When the (101) surface of BeSiN$_{2}$ (beryllium silicon nitride) (P$\bar{4}$2c) is calculated with r2SCAN+rVV10, the γ$_{surf}$ is 3.72 J/m².
When the (001) surface of Si$_{4}$B$_{30}$As$_{4}$P (P$\bar{1}$) is calculated with r2SCAN+rVV10, the γ$_{surf}$ is 1.74 J/m².
We ran r2SCAN+D4 on SbSiTe3 (R-3) and found that its average volume per atom is 32.8 Å³ per atom.
When Al$_{3}$Mg (P4/mmm) is calculated with DFT (r2SCAN), the K$_{0}$ is 73 GPa.
We ran anisotropic Eliashberg theory in r2SCAN on Al$_{2}$Mg (P6$_{3}$/mmc) and found that its superconducting transition temperature from anisotropic Eliashberg theory with the r2SCAN functional is 0.3 K.
We ran r2SCAN+U on U$_{3}$Ra$_{2}$O$_{11}$ (Cm) and found that its formation enthalpy is -3.29 eV atom⁻¹.
When Nb$_{4}$Ba$_{2}$KO$_{12}$ (I4/mmm) is calculated with DFT (r2SCAN), the total magnetic moment per atom is 0.00 μB per atom.
When the (001) surface of PdScHo (Pnma) is calculated with DFT (r2SCAN), the γ$_{surf}$ is 1.26 J/m².
We ran hybrid DFT (HSE06) on ZrPbTl$_{3}$Te$_{4}$I (C2/c) and found that its calculated minimum direct energy gap is 1.20 eV and its calculated electronic band gap E$_{g}$ with SOC included is 0.52 eV.
When SrGeN$_{2}$ (P2$_{1}$/c) is calculated with Meep, on r2SCAN with the gap of HSE06, the wire-grid PER at 193 nm is 38.9 dB and the TM transmittance of the wire-grid polarizer at 193 nm is 20 %.
We ran DFT (r2SCAN) on Al$_{7}$YN$_{8}$ (P3m1) and found that its ρ is 3.59 g/cm^3, its energy relative to competing phases is 128 meV atom⁻¹ and its E$_{coh}$ per atom is 5.77 eV atom⁻¹.
We ran DFT (r2SCAN) on YIr4Sn3Sb9 (P1) and found that its ρ is 9.33 g/cm^3, its energy relative to competing phases is 54 meV atom⁻¹ and its E$_{coh}$ per atom is 4.28 eV atom⁻¹.
We ran r2SCAN+rVV10 on CdCs$_{2}$GeTe$_{4}$ (Pca2$_{1}$) (temperature: 300) and found that its four-phonon contribution to the total scattering rate of heat-carrying phonons at 300 K (BTE, r2SCAN) is 21.6 % and its phonon mean-free-path at a normalised accumulated thermal conductivity of 0.5 at 300 K (Peierls–Boltzmann equation, r²SCAN) is 8.3 nm.
We ran DFT (r2SCAN) on ZrBeTe (P$\bar{3}$m1) and found that its ρ is 5.87 g/cm^3, its energy relative to competing phases is 236 meV atom⁻¹, its E$_{coh}$ per atom is 4.44 eV atom⁻¹ and its N(E$_{F}$) is 0.76 per eV per atom.
We ran Boltzmann equation in the hybrid HSE06 on GeVB$_{2}$O$_{6}$ (R$\bar{3}$) (temperature: 300) (remark: without scattering by spins) and found that its Tr(κ$_{ph}$)/3 at 300 K at the HSE06 level is 24.8 W m⁻¹ K⁻¹, its lowest directional lattice thermal conductivity at 300 K from the Boltzmann transport equation with HSE06 is 16.97 W m⁻¹ K⁻¹ and its lattice thermal conductivity anisotropy ratio κ$_{max}$/κ$_{min}$ at 300 K (BTE, HSE06) is 1.69.
We ran DFT (r2SCAN) on LiAlW2N4 (Pnnm) and found that its formation enthalpy is -1.04 eV atom⁻¹.
We ran r2SCAN+D4 on the (010) surface of Pt$_{2}$Te (Cmcm) and found that its vacuum work function is 3.86 eV.
We ran hybrid DFT (HSE06) on Pb$_{3}$As$_{4}$O$_{9}$ (R3m) and found that its average volume per atom is 18.3 Å³ per atom.
We ran G0W0 from r2SCAN on SiP (C2/m) and found that its minimum direct G0W0 band gap (r2SCAN starting point) is 1.79 eV and its direct QP gap minus fundamental QP gap (G_0W_0 from r2SCAN) is 0.75 eV. In the lab, SiP (Cmc21) shows a band gap of 1.71 eV.
We ran DFT (r2SCAN) on the (111) surface of Al$_{2}$ZnSiN$_{4}$ (I$\bar{4}$2m) (remark: may be polar) and found that its γ$_{surf}$ is 3.20 J/m².
When Cs$_{2}$HfO$_{2}$F$_{4}$ (C2) is calculated with r2SCAN+rVV10, the modulus of rigidity is 9 GPa and the tensile modulus is 25 GPa.
We ran hybrid DFT (HSE06) on TiNb$_{2}$O$_{7}$ (titanium niobate) (P1) and found that its total magnetic moment per atom is 0.00 μB per atom.
We ran DFT (r2SCAN) on BiTe$_{4}$I (P3m1) and found that its static dielectric constant ε$_{0}$ is 70.6.
We ran hybrid DFT (HSE06) on ScTlSe$_{2}$ (R$\bar{3}$m) and found that its calculated minimum direct energy gap is 2.02 eV, its calculated electronic band gap E$_{g}$ with SOC included is 0.92 eV, its ρ is 6.45 g/cm^3 and its energy relative to competing phases is -30 meV atom⁻¹.